DFT results

Al8Ga4PtPdLa2 (#139) was studied in PBEsol, where its volume per atom equals 18.6 Å³ per atom. Within r2SCAN, TiSe (Pnma) (-1.2% biaxial strain in the (001) plane) is found to have a lattice parameter a of 6.388 Å, a cell parameter along the b axis of 3.439 Å, a c of 6.303 Å, a ρ of 6.084 g/cc, an average distance from each atom to its closest neighbor of 2.526 Å and a distance from titanium to the closest atom in its first coordination shell of 2.526 Å. Experiment gives TiSe (Pnma) a = 6.462, b = 3.494, c = 6.222 Å (diffraction, on the paper's own axes). Within BEEF-vdW, In3TiSn2O6 (C2/c) (remark: doubtful: it includes the strain energy of another functional's geometry) is found to have a total energy minus that of the C2/m configuration in which 67% of pairs are unlike of -19.23 meV/atom. Within SCAN, K2N2Cl (C2/m) is found to have a DOS near EF (about ±0.2 eV) of 0.525 states/eV per atom. RuInO3 (#62) was studied in SevenNet-0 (machine-learned potential), where its formation energy per atom equals -1.11 eV per atom. Within MACE-MPA-0 (machine-learned potential), Ga4YLaCa2Si4 (#12) is found to have a volume per atom of 21.6 Å³ per atom. NiYb2BaO5 (#71) (-0.75% uniaxial strain parallel to [001]) was studied in HSE06 (remark: 4f moments left out), where its maximum local spin moment equals 1.698 μ_B, its strain energy per atom equals 0.510 meV/atom and its uniaxial stress σ (positive in tension) equals -1.564 GPa. AlSiSb (P3m1) (-1.5% biaxial strain in the (11-20) plane) was studied in r2SCAN, where its strain energy per atom equals 5.246 meV/atom and its mean biaxial stress (tension positive) equals -2.154 GPa. Within SevenNet-l3i5 (machine-learned potential), Nb3C2 (#63) (remark: without LO-TO splitting) is found to have a highest-frequency Γ mode without LO–TO splitting of 644 cm-1. Within evGW0@r²SCAN, Ga4BPAs4 (#44) is found to have a calculated bandgap of 0.96 eV. Pb2Cd3SnTe6 (P3m1) was studied in MS-PBEl, where its formation energy per atom equals -0.30 eV per atom. Within GFN1-xTB (tight binding), wurtzite InN (#186) ((0001)-plane biaxial strain: +2.25%) (remark: without LO-TO splitting) is found to have a highest-frequency Γ mode without LO–TO splitting of 417 cm-1. Measurements on InN (F-43m) find a highest zone-centre phonon of 457 cm⁻¹ (film, Raman scattering). Within PBEsol, MoCs2I6 (#164) is found to have a volume per atom of 39.8 Å³ per atom. Ir6VHf (#225) was studied in r2SCAN, where its formation energy per atom equals -0.69 eV per atom. Within WC, Li2HfF6 (P-31m) is found to have a single-crystal elastic constant C33 of 117.1 GPa, a single-crystal elastic constant C44 of 49.93 GPa, a Poisson's ratio (Hill) of 0.235, a vL (polycrystal) of 4.751 km/s, a transverse sound velocity vt of the polycrystalline aggregate of 2.797 km/s and a Debye temperature (elastic) of 414.4 K. Mg3BN3 (#123) (+2% biaxial strain parallel to (001), zero out-of-plane strain) was studied in mBJ, where its optical transition energy (median) equals 8.723 eV. HgLiCsF6 (#162) was studied in PBEsol, where its formation energy per atom equals -1.67 eV per atom. Within r2SCAN, γ-PbCsI3 (+1.5% biaxial strain parallel to (001), zero out-of-plane strain) is found to have a strain energy per atom of 1.671 meV/atom and a mean biaxial stress (tension positive) of 0.397 GPa. V2ErRb3O8 (#164) (+2.4% biaxial strain parallel to (11-20), zero out-of-plane strain) was studied in PBEsol (remark: not the ground state), where its net magnetization equals 0.21 μ_B/atom. Within PBEsol+DMFT, Sn3Ni4Sb (#8) is found to have a largest long-lived d-shell local moment in the paramagnetic state of 0.061 μ_B, a maximum equal-time d-shell moment of 0.966 μ_B and a mass enhancement m*/m of 1.212. Within SevenNet-0+D3(BJ) (machine-learned potential), Zr2HfSiO8 (#71) is found to have a formation energy per atom of -3.18 eV per atom. Ca2PbNP (#123) was studied in r2SCAN, where its volume per atom equals 21.8 Å³ per atom. Within HISS, NiCoFe2Pd (#99) is found to have a calculated bandgap of 0.00 eV. InNi4BaO7 (#216) (tetrahedral magnetic structure) was studied in LDA (remark: doubtful), where its magnetic energy difference E − E(FM start) equals 39.01 meV per Ni atom.